Simulation summary

PET-MAD-S 1.6 (machine-learned potential) predicts that a neutral Se vacancy in a sheet of WSeTe (36-atom cell, μ_i = μ_i(pure element)) has a formation energy E_f of 3.08 eV. revTPSS gives a Ge substitutional on Al in ordered In0.5Al0.5Sb in P3m1, no. 156 (-1% (0001) epitaxial strain, dopant fraction 1/9) a theoretical energy gap between occupied and unoccupied states of 0.000 eV. PBE+D3(BJ) predicts that the (110) surface of Si2N2O in Cmc21 (4.7 Å film) has a CBM depth below vacuum of 3.41 eV. PBE+D3(BJ) gives a 2D sheet of 1T-SnS2 (4-layer stack) an energy of cleavage of 0.34 J/m^2. PBE predicts that a neutral Mo vacancy (site 1 of 2) in MoSi2C3 in P3m1, no. 156 (periodic cell with 48 atoms) has a near-Fermi-level density of states (DOS, window half-width ≈ 0.4 eV) of 0.293 states/eV per atom. MEAM (force field) predicts that SiC in Iba2, no. 45 has a cell volume per atom of 9.7 Å^3/atom. Experiment gives SiC (27-layer polytype, R3m) a volume of 10.34 Å³/atom (diffraction). MACE-MPA-0 (machine-learned potential) predicts that Co2B in I4/mcm, no. 140 has a cell volume per atom of 8.6 Å^3/atom. As measured, it has a volume of 8.85 Å³/atom (diffraction). MACE-MPA-0 (machine-learned potential) gives In2Ga3AlAs3P3 in Cm, no. 8 a bulk modulus B_0 of 69 GPa.